Computed values

crystal & symmetry & method & result & experiment \\
\hline
AgBiO3 & R-3 & DFT (PBE) & V/N 15.3 Å³ per atom & volume 14.81 Å³/atom (diffraction) \\
tetragonal F8 Rb1 Tc1 & I4mm, tetragonal & DFT (r2SCAN) & net spin moment 0.00 μB per atom & - \\
tetragonal Ba3 F4 I4 Sr1 & P4mm, tetragonal & DFT (r2SCAN) & net spin moment 0.00 μB per atom & - \\
Zr2Nb3Si4 & P21/c & DFT (PBEsol) & ρ_calc 6.47 g/cm³; DOS at E_F 0.35 per eV per atom & - \\